First-principles data

Formula & Symmetry & Theory & Theoretical Eg [eV] & experiment \\
\hline
RbK(N3)2 & I422 & HSE06 & 5.53 & - \\
cesium thallium neptunium bromide CsTl₂NpBr₈ & P2/m, No. 10 & HSE06 & 0.24 & - \\
calcium cobalt rhodium silicide CaCoRhSi₂ & I4̄m2, No. 119 & HSE06 & 0.00 & - \\
lithium europium fluoride LiEuF₄ & I4₁/a, No. 88 & HSE06 & 5.43 & - \\
chalcopyrite CdSnP2 & I-42d & GW (G0W0@r2SCAN) & 1.17 & band gap 1.14 eV \\
zinc molybdenum oxide ZnMoO₄ & P1̄, No. 2 & HSE06 & 5.10 & optical gap 3.96 eV (roughly, as the cut-off of a 2 mm thickness, at an unstated temperature, by optical transmission, on a single crystal) \\
Sc₂K₂Sb₂O & I4/mmm, No. 139 & HSE06 & 0.45 & - \\
Cs2LiMo3F12 & R-3m & HSE06 & 3.52 & - \\